| crystal | symmetry | case | experimental value | method | result |
|---|---|---|---|---|---|
| rhombohedral BaGeF₆ | R3̄m | - | - | DSH | theoretical smallest direct gap 12.35 eV |
| rhombohedral CdBe₃SeTe₃ | R3m | at 2 gigapascals | - | PBEsol | theoretical smallest direct gap 1.932 eV |
| tetragonal Ga₅P₂As₃ | I4̄m2 | - | GaAs0.6P0.4 (alloy, F-43m): band gap = 1.91 eV (300 K) | TM | theoretical smallest direct gap 1.278 eV |
| tetragonal BaCaTe₂ | P4/mmm | - | - | PBEsol+D3(BJ) | theoretical smallest direct gap 1.232 eV |
| tetragonal MgGa₂Se₄ | P4̄2m | - | MgGa2Se4 (defect chalcopyrite-like, tetragonal, I-4): band gap = 2.96 eV (powder, 300 K, UV-Vis-NIR diffuse reflectance) | PBEsol+SOC | theoretical smallest direct gap 1.138 eV |
| trigonal AcHgO₆I | P312 | +2% isotropic strain within the (101̄0) plane | - | DD-RSH-CAM | theoretical smallest direct gap 4.684 eV |
| wurtzite InP | P63mc | -4.5% biaxial strain in the (10-10) plane | InP (P63mc): band gap = 1.42 eV (nanostructure, 300 K, photoluminescence) | evGW0@PBEsol | theoretical smallest direct gap 1.166 eV |
| tetragonal SnSi₂ | I4̄m2 | at 2 gigapascals | - | HSE06 | theoretical smallest direct gap 0.825 eV |
| tetragonal Na₂AgAsO₄ | I4̄ | - | - | HSE06 | theoretical smallest direct gap 3.233 eV; hole mass (harmonic mean over directions) 2.313 m_e |
| monoclinic In₂Hf₂O₇ | C2/m | - | - | DD-r2SCANH | theoretical smallest direct gap 5.544 eV |
| tetragonal Cs₂HfCl₄Br₂ | I4/mmm | - | - | DD-RSH-CAM | theoretical smallest direct gap 6.731 eV |
| monoclinic Hg₂MgZn₃S₆ | Cm | - | - | B3LYP | theoretical smallest direct gap 2.156 eV |
| cubic RbKO | F4̄3m | - | - | MVS | theoretical smallest direct gap 2.788 eV |
| tetragonal LaBiO₂S | I4mm | - | - | LDA | theoretical smallest direct gap 2.034 eV |
| Hg3ZnSTe3 | R3m | -1.2% biaxial strain in the (11-20) plane | - | HSE06 | theoretical smallest direct gap 0.495 eV; energy relative to the unstrained cell 2.061 meV/atom; mean in-plane stress, positive in tension -0.867 GPa |
| IrBiTe | P213 | - | - | r²SCAN | theoretical smallest direct gap 1.020 eV |